Calculated properties

With PBEsol, we obtain for SrLa2ZrO6 (R3, No. 146) a lattice constant a of 5.993 Å, a lattice constant c of 15.13 Å, a density of 5.848 g/cm³ and a mean distance to the nearest neighbour of 2.195 Å.
With r2SCAN, we obtain for 3R beta-CuCNS (R3m) (+1% uniaxial strain along [11-20]) a lattice constant a of 3.783 Å, a lattice constant c of 16.36 Å, a density of 2.965 g/cm³, a mean distance to the nearest neighbour of 1.469 Å, a shortest distance from S to its first shell of neighbours of 1.662 Å and a longest distance from S to its first shell of neighbours of 1.662 Å. Experiment gives unstrained CuCNS (3-layer polytype, R3m) a = 3.857, c = 16.449 Å (powder X-ray diffraction). Experiment gives unstrained CuCNS (phase not stated) a density of 2.85 g/cm³ (288 to 298 K).
Calculations on orthorhombic barium disilicide (-3% uniaxial strain along [010]) with r2SCAN yield a lattice constant a of 9.178 Å, a lattice constant b of 6.548 Å, a lattice constant c of 11.67 Å, a density of 3.666 g/cm³, a mean distance to the nearest neighbour of 2.719 Å and a shortest distance from Ba to its first shell of neighbours of 3.384 Å. Experiment gives BaSi2 (Pnma) a = 8.92, b = 6.75, c = 11.57 Å (diffraction, on the paper's own axes). Experiment gives unstrained BaSi2 (orthorhombic BaSi2 type, Pnma) a density of 3.68 g/cm³.
Calculations on In3GaPSb3 (Pm) with r2SCAN yield a lattice constant a of 7.691 Å, a lattice constant b of 4.448 Å, a lattice constant c of 7.731 Å, a density of 5.402 g/cm³, a mean distance to the nearest neighbour of 2.633 Å and a β of the conventional cell of 109.6 °.
Calculations on Hf3ZrNb2N6 (P-6m2) with r2SCAN yield a lattice constant a of 3.084 Å, a lattice constant c of 16.52 Å, a density of 10.94 g/cm³ and a mean distance to the nearest neighbour of 2.236 Å.
Calculations on Nb8AsP7 (Cmm2, No. 35) with r2SCAN yield a lattice constant a of 6.702 Å, a lattice constant b of 6.722 Å, a lattice constant c of 11.48 Å, a density of 6.646 g/cm³, a mean distance to the nearest neighbour of 2.542 Å and a shortest distance from P to its first shell of neighbours of 2.536 Å.
Calculations on In2BiSbSe4 (P2/m) (+1.6% biaxial strain in the (001) plane) with r2SCAN yield a lattice constant a of 7.462 Å, a lattice constant b of 4.306 Å, a lattice constant c of 7.438 Å, a density of 6.458 g/cm³, a mean distance to the nearest neighbour of 2.999 Å and a shortest distance from Bi to its first shell of neighbours of 2.992 Å.
With r2SCAN+D3(BJ), we obtain for 4Hb-tantalum disulfide (+1% biaxial strain in the (0001) plane) a lattice constant a of 3.375 Å, a lattice constant c of 23.67 Å, a density of 6.973 g/cm³, a mean distance to the nearest neighbour of 2.472 Å, a shortest distance from S to its first shell of neighbours of 2.466 Å and a longest distance from S to its first shell of neighbours of 2.478 Å. In the lab, unstrained TaS2 (4Hb, P63/mmc) shows a = 3.332, c = 23.62 Å. In the lab, unstrained TaS2 (trigonal) shows a density of 7.16 g/cm³ (powder, x-ray diffraction).
Calculations on GaAlAs2 (P3m1, No. 156) with r2SCAN yield a lattice constant a of 4.000 Å, a lattice constant c of 6.589 Å, a density of 4.485 g/cm³, a mean distance to the nearest neighbour of 2.454 Å, a shortest distance from Ga to its first shell of neighbours of 2.458 Å and a longest distance from Ga to its first shell of neighbours of 2.463 Å.
Calculations on Mg4ZnO5 (I4/mmm, No. 139) with r2SCAN yield a lattice constant a of 2.980 Å, a lattice constant c of 21.06 Å, a density of 4.309 g/cm³, a mean distance to the nearest neighbour of 2.096 Å, a shortest distance from O to its first shell of neighbours of 2.087 Å and a longest distance from O to its first shell of neighbours of 2.136 Å.
Calculations on CaLaPd2As2 (P-3m1) (+1.2% uniaxial strain along [11-20]) with r2SCAN yield a lattice constant a of 4.302 Å, a lattice constant c of 8.138 Å, a density of 6.830 g/cm³, a mean distance to the nearest neighbour of 2.720 Å, a shortest distance from As to its first shell of neighbours of 2.494 Å and a longest distance from As to its first shell of neighbours of 2.500 Å.
Calculations on Ge4SnSSe4 (R3m, No. 160) with r2SCAN yield a lattice constant a of 3.936 Å, a lattice constant c of 54.09 Å, a density of 5.199 g/cm³, a mean distance to the nearest neighbour of 2.641 Å, a shortest distance from Se to its first shell of neighbours of 2.631 Å and a longest distance from Se to its first shell of neighbours of 3.173 Å.
With r2SCAN, we obtain for ZrCoSi (P4/nmm, No. 129) a lattice constant a of 3.738 Å, a lattice constant c of 6.398 Å, a density of 6.622 g/cm³, a mean distance to the nearest neighbour of 2.458 Å and a mean distance from Zr to its 9 nearest neighbours of 2.798 Å.
With r2SCAN, we obtain for RhPdZnAl (P4mm, No. 99) (at 12 GPa) a lattice constant a of 2.966 Å, a lattice constant c of 5.840 Å, a density of 9.754 g/cm³, a mean distance to the nearest neighbour of 2.536 Å, a shortest distance from Zn to its first shell of neighbours of 2.562 Å and a longest distance from Zn to its first shell of neighbours of 2.999 Å.
Calculations on CoPd5 (P-62m, No. 189) with PBEsol yield a lattice constant a of 4.693 Å, a lattice constant c of 4.428 Å, a density of 11.62 g/cm³, a mean distance to the nearest neighbour of 2.680 Å, a shortest distance from Co to its first shell of neighbours of 2.693 Å and a longest distance from Co to its first shell of neighbours of 2.709 Å.
With r2SCAN, we obtain for SnSi2CGe2 (P3m1) a lattice constant a of 3.799 Å, a lattice constant c of 9.341 Å, a density of 4.723 g/cm³, a mean distance to the nearest neighbour of 2.191 Å and a mean distance from Sn to its 3 nearest neighbours of 2.303 Å.
With r2SCAN+D3(BJ), we obtain for Pt5S3Se5Te2 (P3m1, No. 156) (at 4 GPa) a lattice constant a of 3.728 Å, a lattice constant c of 24.01 Å, a density of 9.892 g/cm³, a mean distance to the nearest neighbour of 2.493 Å, a shortest distance from S to its first shell of neighbours of 2.434 Å and a longest distance from S to its first shell of neighbours of 2.436 Å.
Calculations on Mg5SSe4 (Immm) with r2SCAN yield a lattice constant a of 3.824 Å, a lattice constant b of 5.413 Å, a lattice constant c of 19.14 Å, a density of 3.936 g/cm³, a mean distance to the nearest neighbour of 2.680 Å and a shortest distance from S to its first shell of neighbours of 2.631 Å.
Calculations on zinc oxide (ZnO) (P3m1, No. 156) (+2.4% biaxial strain in the (0001) plane) with HSE06 yield a lattice constant a of 3.316 Å, a lattice constant c of 12.88 Å, a density of 5.509 g/cm³, a mean distance to the nearest neighbour of 1.992 Å, a shortest distance from Zn to its first shell of neighbours of 1.986 Å and a longest distance from Zn to its first shell of neighbours of 2.003 Å. Measurements on unstrained ZnO (zincite, P63mc) find a density of 5.606 g/cm³.
Calculations on CaRhNiSi2 (I-4m2, No. 119) (-1.2% uniaxial strain along [110]) with r2SCAN yield a lattice constant a of 3.967 Å, a lattice constant c of 10.02 Å, a density of 5.433 g/cm³, a mean distance to the nearest neighbour of 2.487 Å, a shortest distance from Ni to its first shell of neighbours of 2.345 Å and a longest distance from Ni to its first shell of neighbours of 2.345 Å.
Calculations on iron digermanide (FeGe2) (P42/mnm, No. 136) with r2SCAN yield a lattice constant a of 5.797 Å, a lattice constant c of 2.928 Å, a density of 6.788 g/cm³ and a mean distance to the nearest neighbour of 2.300 Å. As measured, FeGe2 (tetragonal, I4/mcm) has a density of 7.7 g/cm³.
Calculations on InGa6P7 (Imm2) with PBEsol yield a lattice constant a of 3.885 Å, a lattice constant b of 27.25 Å, a lattice constant c of 5.501 Å, a density of 4.277 g/cm³, a mean distance to the nearest neighbour of 2.365 Å and a shortest distance from Ga to its first shell of neighbours of 2.349 Å.
Calculations on BaPdZn2Al (Imm2, No. 44) (at 2 GPa) with r2SCAN yield a lattice constant a of 4.559 Å, a lattice constant b of 4.464 Å, a lattice constant c of 10.42 Å, a density of 6.286 g/cm³, a mean distance to the nearest neighbour of 2.713 Å and a mean distance from the Al site to its 5 nearest neighbours of 2.589 Å.
Calculations on IrSnSe4 (C2/m, No. 12) (+1.6% biaxial strain in the (100) plane) with r2SCAN+D3(BJ) yield a lattice constant a of 11.42 Å, a lattice constant b of 3.773 Å, a lattice constant c of 6.753 Å, a density of 7.348 g/cm³, a mean distance to the nearest neighbour of 2.531 Å and a shortest distance from Sn to its first shell of neighbours of 2.728 Å.
Calculations on Ca2ZnC3N6 (C2/m, No. 12) (at 16 GPa) with HSE06 yield a lattice constant a of 5.696 Å, a lattice constant b of 10.01 Å, a lattice constant c of 4.790 Å, a density of 3.317 g/cm³, a mean distance to the nearest neighbour of 1.466 Å and a mean distance from the Ca site to its 6 nearest neighbours of 2.320 Å.
Calculations on trigonal Se (P3121) with r2SCAN+D3(BJ) yield a lattice constant a of 4.316 Å and a density of 4.856 g/cm³. As measured, it has a = 4.36, c = 4.96 Å (γ) and a density of 4.8088 g/cm³ (trigonal gray, X-ray density).
Calculations on K4H3F (I4/mmm) (at 6 GPa) with r2SCAN yield a lattice constant a of 5.164 Å, a lattice constant c of 10.35 Å, a density of 2.147 g/cm³, a mean distance to the nearest neighbour of 2.569 Å, a shortest distance from H to its first shell of neighbours of 2.582 Å and a longest distance from H to its first shell of neighbours of 2.628 Å.
Calculations on GeTe2 (Pbcn) with r2SCAN yield a lattice constant a of 6.076 Å, a lattice constant b of 7.728 Å, a lattice constant c of 7.947 Å, a density of 5.835 g/cm³, a mean distance to the nearest neighbour of 2.848 Å and a shortest distance from Ge to its first shell of neighbours of 2.915 Å.
Calculations on lead metavanadate (PbV2O6) (C2/m, No. 12) with PBEsol yield a lattice constant a of 10.69 Å, a lattice constant b of 3.660 Å, a lattice constant c of 7.363 Å, a density of 4.769 g/cm³, a mean distance to the nearest neighbour of 1.797 Å and a β of the conventional cell of 101.8 °. As measured, PbV2O6 (Pnma) has a density of 5.88 g/cm³.
Calculations on KNaHgTe2 (I-4m2, No. 119) with HSE06 yield a lattice constant a of 4.709 Å, a lattice constant c of 15.31 Å, a density of 5.067 g/cm³ and a mean distance to the nearest neighbour of 3.152 Å.
With HSE06+D3, we obtain for Au2N2C2SO (Pm, No. 6) a lattice constant a of 3.622 Å, a lattice constant b of 6.458 Å, a density of 5.346 g/cm³, a mean distance to the nearest neighbour of 1.446 Å, a β of the conventional cell of 95.99 ° and a shortest distance from S to its first shell of neighbours of 1.555 Å.
With HSE06, we obtain for SiGe9 (I-4m2, No. 119) a lattice constant a of 4.001 Å, a lattice constant c of 28.28 Å, a density of 5.000 g/cm³, a mean distance to the nearest neighbour of 2.446 Å, a shortest distance from Ge to its first shell of neighbours of 2.422 Å and a longest distance from Ge to its first shell of neighbours of 2.459 Å.